## zinc-blende CoO
r²SCAN+U results
atomic volume: 12 Å3/atom
experiment: CoO (Fm-3m): volume 9.71 Å³/atom (diffraction)

## 1T'-TaTe2 in C2/m
r²SCAN+rVV10 results
atomic volume: 27 Å3/atom
experiment: volume 26.32 Å³/atom (diffraction)

## Sr3Sc4O9 in R3
r²SCAN results
atomic volume: 14 Å3/atom

## Mn3O6H in Pnma
r²SCAN results
atomic volume: 9 Å3/atom

## Zn2MoO7S in P2_1
r²SCAN results
atomic volume: 13 Å3/atom

## Sn2NaAs2 in R-3m
optB86b-vdW results
atomic volume: 26 Å3/atom
experiment: volume 25.55 Å³/atom (diffraction)

## Ga3CuAs2Se2 in P-4m2
r²SCANh results
atomic volume: 22 Å3/atom

## CrHoTeO6 in P-31c
r²SCAN+U+rVV10 results
atomic volume: 12 Å3/atom

## LaMn3Cr4O12 in Im-3
r²SCAN results
atomic volume: 10 Å3/atom

## rock-salt PbTe
LAK results
atomic volume: 38 Å3/atom
experiment: volume 33.73 Å³/atom (diffraction)

## Tc2Co in Cmcm
r²SCAN results
atomic volume: 13 Å3/atom

## ordered ZnSe0.5S0.5 in P3m1
r²SCAN+rVV10 results
atomic volume: 21 Å3/atom

## Ga2Mg2Se2S3 in P1
r²SCAN results
atomic volume: 24 Å3/atom

## Hf3GeO8 in P-43m
r²SCAN results
atomic volume: 11 Å3/atom

## TlYS2 in R-3m
r²SCAN results
atomic volume: 26 Å3/atom

## In2ScSe4 in R-3m
vdW-DF-cx results
atomic volume: 27 Å3/atom

## La2Si3O9 in P-1
r²SCAN+rVV10 results
atomic volume: 15 Å3/atom

## Y2In in P63/mmc
r²SCAN+rVV10 results
atomic volume: 28 Å3/atom
experiment: volume 28.26 Å³/atom (diffraction)

## RaSrCu2O4 in P4/mmm
r²SCAN+U results
atomic volume: 15 Å3/atom

## Ga2La4O9 cuspidine
r²SCANh results
atomic volume: 16 Å3/atom
experiment: volume 16.34 Å³/atom (diffraction)

## LaBaO in P4/nmm
r²SCAN+rVV10 results
atomic volume: 38 Å3/atom

## Ga4BaO7 in C2/c
r²SCAN results
atomic volume: 15 Å3/atom

## ZrTe3 in P2_1/m
r²SCAN+D4 results
atomic volume: 30 Å3/atom
experiment: volume 28.95 Å³/atom (293 K, diffraction)

## Ag2InAlO4 in P-3m1
r²SCAN results
atomic volume: 13 Å3/atom